| Formula | Symmetry | Case | lab value | Method | Remark | Result |
|---|---|---|---|---|---|---|
| tetragonal Sr2ZrTiO6 | P4mm | - | - | LDA | doubtful | conduction-band effective mass 0.69 mₑ |
| rhombohedral Co3NiCu | R3m | - | - | SevenNet-0 (machine-learned potential) | - | E_form 0.05 eV/atom |
| LaYO3 | P-3m1 | +1.6% biaxial strain in the (0001) plane, other dimensions held | - | r2SCAN+D3(BJ) | - | calculated E_g (direct) 4.353 eV |
| orthorhombic Ag6AlSb | Pmm2 | - | - | r2SCAN+rVV10 | - | DOS within ~0.2 eV of E_F 0.266 states/eV per atom |
| cubic LiTiPd2 | Fm-3m | - | - | PBEsol | - | density 7.904 g/cm^3; average nearest-neighbor distance 2.633 angstrom; a-axis length 6.082 angstrom; ⟨d⟩ from the Pd site to its 8 NNs 2.633 angstrom |
| cubic ScN | Fm-3m | in the TiN lattice | - | PBE | - | average nearest-neighbor distance 2.125 angstrom; ⟨d⟩ from the Sc site to its 6 NNs 2.125 angstrom |
| In4Ga3AlN8 | Pm | - | - | PBE | - | a-axis length 8.007 angstrom; unit cell dimension b 3.369 angstrom; lattice parameter c 8.099 angstrom; density 6.148 g/cm^3; average nearest-neighbor distance 2.018 angstrom; conventional unit cell angle β 93.52 deg |
| pyrite-type GeO2 | - | under 6 GPa pressure | GeO2 (P42/mnm) at ambient pressure: volume = 9.23 Å³/atom (diffraction) | rigid-ion Morse (force field) | - | V/N 8.8 Å³ per atom |
| w-BN | - | +1% [1-100] uniaxial strain | BN (hexagonal layered, P63/mmc): smallest direct gap = 6.36 eV (film, 300 K, photocurrent excitation spectroscopy) | GW (G0W0@PBE) | - | calculated E_g (direct) 10.28 eV |
| cubic HgCr2S4 | Fd-3m | - | a = 10.237 Å (spinel), density = 5.32 g/cm³ (spinel) | PBE | - | a-axis length 10.34 angstrom; density 5.205 g/cm^3; average nearest-neighbor distance 2.439 angstrom |
| orthorhombic AlGaPAs | Pmc21 | under 0.5 GPa pressure | - | PBE+D3 | - | calculated band gap 1.10 eV |
| In3GaSe3S | - | 2D sheet, +0.75% in-plane biaxial strain | - | HSE06@PBE | - | ionization energy 6.44 eV |
| 2H-SiC | - | wurtzite input cell | - | GFN1-xTB (tight binding) | - | energy relative to the R3m phase 23.86 meV/atom |
| InGaSb2 | P3m1 | - | - | PBE | - | V/N 33.3 Å³ per atom |
| HgMnSSe | R3m | - | - | PET-OMat-S (machine-learned potential) | - | bulk modulus K 17 GPa |
| wurtzite CuCl | P63mc | +0.8% [1-100] uniaxial strain | unstrained CuCl (F-43m): electron mass = 0.43 m_e | r2SCAN+D3(BJ) | - | conduction-band effective mass 0.27 mₑ |
| Ni6AlSn2 | P-62m | - | - | PBE | - | Fermi-level density of states 0.618 states/eV per atom; arithmetic mean of the Voigt and Reuss shear moduli 42.39 GPa; Young's modulus (Voigt–Reuss–Hill average) 115.6 GPa; C11 217.6 GPa; C12 125.3 GPa; C13 115.1 GPa |
| AlN | - | under biaxial strain of +2.4% in the (0001) plane | unstrained AlN (P63mc): volume = 10.43 Å³/atom (diffraction) | PET-MAD-S 1.6 (machine-learned potential) | - | V/N 10.8 Å³ per atom |
| Co3Pt2Cu3 | P4mm | - | - | PET-OMat-S (machine-learned potential) | - | E_form -0.06 eV/atom |
| AlB5P6 | Amm2 | at 1.5 GPa | - | LDA | - | calculated band gap 0.00 eV |
| orthorhombic GaAlAsSb | Pmm2 | - | - | r2SCAN+D3(BJ) | - | speed of sound (shear waves, polycrystal) 2.864 km s⁻¹; θ_D from elastic constants 321.6 K |
| CsPbI2Br perovskite | P4/mmm | - | - | PBEsol+D3(BJ) | - | calculated E_g (direct) 1.072 eV |
| trigonal Nb4CN3 | P3m1 | P3m1 configuration, 12% heteroatomic pairs | - | PBE | doubtful: it includes the strain energy of another functional's geometry | energy difference ΔE with respect to the P-6m2 ordered configuration -24.91 meV/atom |
| rhombohedral MoCl | R-3m | - | - | PBE+D3(BJ) | - | DOS within ~0.2 eV of E_F 1.018 states/eV per atom; average Fermi velocity 2.365 10⁵ m/s; Drude plasma energy ħω_p averaged over directions 3.122 eV; basal-plane Drude plasma energy ħω_p 3.720 eV; c-axis Drude plasma frequency 1.248 eV; ρ × λ (directional average) 13.79 10⁻¹⁶ Ω m² |
| B2 NiSi | - | - | NiSi (Pnma): Young's modulus = 132 GPa (average in polycrystalline thin film) | PET-OMat-S (machine-learned potential) | - | arithmetic mean of the Voigt and Reuss shear moduli 10.51 GPa; Young's modulus (Voigt–Reuss–Hill average) 30.90 GPa; C11 172.0 GPa; C12 171.3 GPa; C44 33.46 GPa; ν_VRH 0.470 |
| monoclinic GeSi5N8 | Pm | under biaxial strain of +1.5% in the (001) plane | - | PBEsol | - | hole effective mass (harmonic mean over directions) 1.043 mₑ; E_strained − E_unstrained 6.421 meV/atom; average in-plane stress (tensile positive) 6.351 GPa |
| orthorhombic SnFeGe | Ima2 | nonmagnetic calculation | - | LDA | doubtful | DOS within ~0.4 eV of E_F 0.952 states/eV per atom |
| orthorhombic CuLi2F3 | Immm | under 4.5 GPa pressure | - | PBEsol | - | V/N 8.9 Å³ per atom |
| orthorhombic WMo2 | Fmmm | under biaxial strain of -1% in the (100) plane | - | rev-vdW-DF2 | - | V/N 15.6 Å³ per atom |
| inverse perovskite Sc3InN | - | - | volume = 17.60 Å³/atom (diffraction) | PBE | - | V/N 17.9 Å³ per atom |
| Sn3SiO8 | R-3 | - | - | SCAN | doubtful | hole effective mass (harmonic mean over directions) 2.077 mₑ |
| trigonal InAl3N4 | P3m1 | under 2 GPa pressure | - | HSE06 | - | calculated E_g (direct) 2.577 eV |